Calculated properties

LDA predicts that Sn6Ge2TeSe7 [I4/mmm] has a theoretical energy band gap of 0.00 eV.
vdW-DF3-opt1 gives Cu replacing Nb (Cu_Nb) in niobium monosulfide [P3m1] (1 out of 18) a density of states within about 0.4 eV of the Fermi energy of 0.576 states/eV per atom.
LDA predicts that antimony thiophosphate [C222_1] has a harmonic mean of the directional hole effective masses of 0.923 m₀.
r2SCAN gives the (10-10) YCuIn surface [P-62m] (19.3 Å thick) a surface formation energy of 1.46 J/m^2.
r2SCAN+D3(BJ) predicts that Sb replacing Ga (Sb_Ga) in MAX-phase Ta2GaC (1 out of 8) has a density of states within about 0.4 eV of the Fermi energy of 0.365 states/eV per atom.
r2SCAN predicts that the (100) Mo2RuTe4 surface [P-1] (13.8 Å thick) has a mean nearest-neighbour distance of 2.668 Å, a slab thickness between the outermost nuclei of 12.51 Å and a shortest interatomic distance d_min of 2.615 Å.
r2SCAN gives the (100) Y2RhAl4Ge2 surface [I4/mmm] (8.3 Å thick) a workfunction of 4.01 eV.
r2SCAN predicts that a neutral Se-site vacancy (V_Se) (site 3 of 4) in CdZnSSe [R3m] (calculated in a cell of 48 atoms) has a theoretical largest spacing between adjacent energy levels near the Fermi level of 0.884 eV and a theoretical E_LUMO − E_HOMO of 0.884 eV. As measured, Cd0.5Zn0.5S0.5Se0.5 (wurtzite, P63mc) has a band gap of 2.43 eV (film, 300 K, optical transmission).
PBEsol predicts that MgAg2GeO4 [I-4] has an atomic volume of 13.6 A^3/atom.
r2SCAN+D3(BJ) gives a neutral W-site vacancy (v_W) (site 2 of 3) in W3VS5Se3 [P3m1] (36-atom host supercell, chemical potentials taken from the elemental phases) an energy of formation of 5.91 eV.
PBEsol gives a (100) film of ZrMo4 (about 7 Å thick ({210} on the underlying cubic axes), with Nb for the outermost Mo) a mean nearest-neighbour distance of 2.631 Å, a vertical distance between the top and bottom atoms of 5.995 Å and a distance from a substituted site to the nearest host atom in the film of 2.544 Å.
PBEsol gives Y2ScN3 [Immm] an atomic volume of 13.3 A^3/atom.
PBEsol predicts that Ba replacing Sr (Ba_Sr) in Sr2Ag4ZnSn3 [C222] (1 out of 6) has a substitution energy E_sub of -0.12 eV.
PBEsol+DMFT predicts that TaRh [P2/m] has a largest paramagnetic-state d-shell local moment at long times of 0.032 Bohr magnetons, a highest instantaneous on-site magnetic moment of the d electrons of 1.256 Bohr magnetons and a quasiparticle mass enhancement of 1.035.
PBEsol+D3 gives Ge replacing P (Ge_P) in CsNaPH [P3m1] (16.7% Ge doping) a theoretical largest spacing between adjacent energy levels near the Fermi level of 0.352 eV and a theoretical E_LUMO − E_HOMO of 0.000 eV.
HSE06 gives Si replacing P (Si_P) in NaInP [C2/m] (1 out of 12) a theoretical largest spacing between adjacent energy levels near the Fermi level of 0.673 eV and a theoretical E_LUMO − E_HOMO of 0.000 eV.
HSE06 gives the (001) surface of PtPd8 [I4/mmm] (3.9 Å film) a density of states within about 0.2 eV of the Fermi energy of 1.044 states/eV per atom.
r2SCAN predicts that the (100) surface of MgLa2Y [I-4m2] (4.9 Å film) has a mean nearest-neighbour distance of 3.335 Å, a slab thickness between the outermost nuclei of 3.118 Å and a shortest interatomic distance d_min of 3.323 Å.
HLE16 gives NaLi2BiO4 [Fmmm] a median optical transition energy of 4.575 eV.
vdW-DF2 predicts that a neutral N-site vacancy (V_N) in Sr2IrN2 [I4/mmm] (calculated in a cell of 25 atoms) has a density of states within about 0.4 eV of the Fermi energy of 0.719 states/eV per atom.
HSE06 predicts that the (100) Si2CGe surface [C2] (12.0 Å thick) (remark: doubtful: it includes the strain energy of another functional's geometry) has a surface formation energy of 1.17 J/m^2.
PET-OMat-S (machine-learned potential) predicts that a neutral Ag vacancy (site 2 of 2) in AgH2SO5 [P-1] (36-atom cell, from the pure elements) has an energy of formation of 1.79 eV.
r2SCAN+D4 predicts that the (10-10) wurtzite cadmium selenide surface (7.5 Å thick) has an EA of 4.23 eV. Experiment gives CdSe (hexagonal, P63mc) an electron affinity of 4.95 eV.
r2SCAN+rVV10 gives a neutral Ti vacancy (next to 1 C, 2 N and 3 O) in Ti6CN2O3 [P-1] (36-atom cell, from the pure elements) an energy of formation of 1.79 eV.
PBEsol gives Eu2Zn4Si3Ge [Amm2] a theoretical energy band gap of 0.00 eV.
PBEsol gives the (010) Ca2ScBiO6 surface [P2_1/c] (8.6 Å thick) a theoretical direct band gap of 1.119 eV.
PBEsol gives Zr6C2O [Pnnm] a bulk modulus B_0 of 154 GPa.
r2SCAN gives the (10-10) Cd5ZnTe6 surface [P31m] (13.6 Å thick) an EA of 3.71 eV.
PBEsol predicts that the (11-20) RhCo5Ni surface [R3m] (3.8 Å thick) has a density of states within about 0.2 eV of the Fermi energy of 1.502 states/eV per atom, an electron spin polarization in an energy window around E_F of -62.44 % and a maximum local spin moment of 1.999 Bohr magnetons.
PBEsol+DMFT predicts that ScFe6Ge4 [R-3m] (remark: not the ground state) has a largest paramagnetic-state d-shell local moment at long times of 1.558 Bohr magnetons and a highest instantaneous on-site magnetic moment of the d electrons of 2.223 Bohr magnetons.
HSE06 gives the (100) barium chromate surface [Pnma] (4.5 Å thick) an EA of 3.14 eV.
vdW-DF predicts that W3Si5C8 [Cm] has a density of states within about 0.4 eV of the Fermi energy of 0.219 states/eV per atom.